Calculated properties

Compound & Symmetry & Case & measured & Theory & Volume [Å³ per atom] \\
\hline
PdNiGe2 & P21/m & at 3 GPa & - & BEEF-vdW & 15.1 \\
CHCl$_3$ & P6$_3$, #173 & at 8 GPa & - & HSE06+D3 & 15.1 \\
AlIn$_2$P$_3$ & C2/m, #12 & +0.75% biaxial strain in the (001) plane & - & r2SCAN & 20.0 \\
Cd$_3$PbSSe$_3$ & P3m1, #156 & - & - & r2SCAN & 30.3 \\
ordered ZrSi$_{0.5}$Ge$_{0.5}$O$_4$ & Pmma, #51 & - & - & PBEsol & 10.7 \\
PbMoF6 & R-3m & - & - & r2SCAN & 13.8 \\
Ca2Au2AsSb & P3m1 & +3% biaxial strain in the (0001) plane & - & PBEsol & 23.0 \\
FeCaSrRaO$_6$ & F-43m, #216 & - & - & PBEsol & 13.5 \\
ordered Si$_{0.5}$Ge$_{0.4}$Sn$_{0.1}$ & Imm2, #44 & - & - & PET-OMat-S (machine-learned potential) & 23.1 \\
Sc$_4$C & Cmce, #64 & - & - & SevenNet-0 (machine-learned potential) & 20.6 \\
Al$_5$Ga$_2$P$_7$ & R3m, #160 & - & - & r2SCAN & 20.4 \\
BiTlCs$_2$Cl$_6$ & Fm-3m, #225 & - & - & LDA & 33.7 \\
AgF$_2$ & Cmce, #64 & - & AgF2 (Pbca): volume 13.59 Å³/atom (diffraction) & r2SCAN+D3(BJ) & 13.8 \\
GaIn$_6$As$_7$ & R3, #146 & - & - & PBEsol & 27.4 \\
Li9Mg2ZnO3 & P-3m1 & - & - & PBEsol & 13.0 \\
NbGaSr$_2$O$_6$ & I4/m, #87 & - & - & MACE-MPA-0 (machine-learned potential) & 12.7 \\